With HSE06@PBE, we obtain for Pb3SnO4 (Pm) (+2% biaxial strain in the (001) plane) a computed smallest valence-to-conduction band gap at the same k-point of 2.435 eV.
Calculations on As2Ba2Mn3O2 (I4/mmm) (keeping the Ba2Zn3As2O2 lattice) with PBEsol yield an average nearest-neighbor distance ⟨d_NN⟩ of 2.375 Å and an average distance from the Mn site to its 4 nearest neighbors of 2.304 Å.
With EAM (force field), we obtain for AgNi (P4/mmm) (under uniaxial strain of +1.2% in the [001] direction) a volume per atom of 14.6 Å³ per atom.
Calculations on Sr (Im-3m) with r2SCAN yield a volume per atom of 55.6 Å³ per atom. In experiments on Sr (Fm-3m), the volume is 56.32 Å³/atom (diffraction).
With HSE06, we obtain for SiGe (Pmma) (at 6 GPa) a computed bandgap energy of 0.80 eV. When Si0.5Ge0.5 (alloy, amorphous) is measured, the optical gap is 1.43 eV (film, hydrogenated a-Si,Ge:H, about 50 at.% Ge, magnetron sputtered, Tauc plot).
Calculations on CdSSeSn (Pm) with rev-vdW-DF2 yield a lattice constant a of 4.139 Å, a unit cell dimension b of 4.113 Å, a lattice parameter c of 11.38 Å, a volumetric mass density of 5.865 g/cm^3, an average nearest-neighbor distance ⟨d_NN⟩ of 2.735 Å and a β angle of the conventional unit cell of 90.35 degrees.
With PET-OMat-S (machine-learned potential), we obtain for HfZr2TiN4 (C2/m) a volume per atom of 11.4 Å³ per atom.
With PET-MAD-S 1.6+D3(BJ) (machine-learned potential), we obtain for CsCl-type IRb (Pm-3m) (biaxial ε_∥ = -1%, (001) plane) an elastic strain energy of 1.060 meV per atom and a mean in-plane stress (negative in compression) of -0.402 GPa.
With PBEsol, we obtain for Ag4Lu3Sc (Im-3m) (remark: doubtful: it includes the strain energy of another functional's geometry) an enthalpy of formation of -0.33 eV atom⁻¹.
Calculations on Co9Mg5Sb7 (P-6) with PBEsol yield a volumetric mass density of 7.232 g/cm^3, an average nearest-neighbor distance ⟨d_NN⟩ of 2.551 Å, a lattice constant a of 10.01 Å, a lattice parameter c of 3.982 Å and an average distance from the Sb site to its 9 nearest neighbors of 2.682 Å.
Calculations on AlCW2 (R-3m) with PET-OMAD-S (machine-learned potential) yield a lowest q = 0 optical phonon frequency ν_opt (minus sign if imaginary) of 87.57 1/cm.
With rVV10, we obtain for 1T-Se2Zr (P-3m1) a volume per atom of 26.0 Å³ per atom.
Calculations on Al2CuRu (Cmmm) (keeping the CoCuAl2 lattice) with LDA yield a DOS within ~0.4 eV of E_F of 0.506 states/eV per atom.
With SevenNet-0+D3(BJ) (machine-learned potential), we obtain for GaAlO3 (R3c) (remark: without LO-TO splitting) a highest optical phonon frequency at Γ of 704 1/cm.
Calculations on Pb2SSe (R-3m) with PET-MAD-S 1.6 (machine-learned potential) (remark: without LO-TO splitting) yield a highest optical phonon frequency at Γ of 188 1/cm.
With PBE+D3(BJ), we obtain for In5Ga3Se6S2 (P3m1) (-0.8% uniaxial strain along [0001]) a lattice constant a of 3.895 Å, a lattice parameter c of 32.42 Å, a volumetric mass density of 5.151 g/cm^3, an average nearest-neighbor distance ⟨d_NN⟩ of 2.554 Å, a shortest Ga–X distance (X in the first shell) of 2.447 Å and a d_max from Ga to its first coordination shell of 2.619 Å.
Calculations on Ge9Si2Sn (P3m1) (biaxial ε_∥ = -1.2%, (0001) plane) with PBEsol yield a lattice constant a of 3.972 Å, a lattice parameter c of 20.05 Å, a volumetric mass density of 5.021 g/cm^3, an average nearest-neighbor distance ⟨d_NN⟩ of 2.440 Å, a shortest Ge–X distance (X in the first shell) of 2.416 Å and a d_max from Ge to its first coordination shell of 2.637 Å.
With vdW-DF2, we obtain for Li7O6Ta (R3) (under uniaxial strain of -1.5% in the [0001] direction) a computed smallest valence-to-conduction band gap at the same k-point of 4.802 eV.
With HSE03, we obtain for GaB3N2P2 (P-6m2) a computed bandgap energy of 0.99 eV.
Calculations on MgCuZn4O6 (P3m1) with PBE yield a magnetization M of 0.04 μB/atom.
Calculations on Ag3Al5Cu4 (Cmm2) (under 20 GPa) with PBE yield a computed bandgap energy of 0.00 eV.
With PBE+U, we obtain for CrO9P2Zn2 (C2) a lattice constant a of 12.74 Å, a unit cell dimension b of 9.230 Å, a lattice parameter c of 8.959 Å and a β angle of the conventional unit cell of 134.6 degrees.
Calculations on ordered W0.5Mo0.5N (Pmm2) with PBEsol yield a DOS within ~0.2 eV of E_F of 0.508 states/eV per atom and an average v_F of 5.596 10⁵ m/s.
Calculations on defect chalcopyrite HgIn2Te4 (I-4) with LDA yield a computed smallest valence-to-conduction band gap at the same k-point of 0.424 eV. In the lab, HgIn2Te4 (I-4) shows a band gap of 0.86 eV.